DFT results

PBE+D3(BJ) gives ordered In0.5Ga0.5S0.25Se0.75 in P3m1 (-1.5% (0001) biaxial strain) an atomic volume of 25.4 A^3/atom. LAK predicts that ordered Hf0.75Zr0.25O2 in C222 has an atomic volume of 14.2 A^3/atom. PET-OMat-S+D3(BJ) (machine-learned potential) predicts that magnesium zirconate (MgZrO3) in I4/mcm has an atomic volume of 12.5 A^3/atom. PBE gives ordered Cd0.2Zn0.8S0.8Se0.2 in R3m an atomic volume of 21.9 A^3/atom. PBE gives MnFeCo2 in P4/mmm an atomic volume of 11.7 A^3/atom. PET-OMat-S (machine-learned potential) gives AlWMo2 in P2/m an atomic volume of 15.6 A^3/atom. r2SCAN gives ordered Si0.625Ge0.375 in P-43m (at 2 GPa) an atomic volume of 20.6 A^3/atom. PBE gives ordered Hf0.75Ti0.25W2 in R3m (ε_[0001] = -1.6%, uniaxial) an atomic volume of 18.1 A^3/atom. rVV10 predicts that 2H-tungsten disulphide (ε_[11-20] = -1.5%, uniaxial) has an atomic volume of 18.5 A^3/atom. Measurements on unstrained WS2 (P63/mmc) find a volume of 17.68 Å³/atom (diffraction). GFN1-xTB (tight binding) gives RuCo2NiSi8 in C2/m (-1% (010) biaxial strain) an atomic volume of 14.4 A^3/atom. PET-MAD-S 1.6 (machine-learned potential) predicts that Ga6N5P in P3m1 (+1% (0001) biaxial strain) has an atomic volume of 12.8 A^3/atom. PBEsol predicts that Co3Cu2 in P-3m1 (+3.6% uniaxial strain along [0001]) has an atomic volume of 11.0 A^3/atom.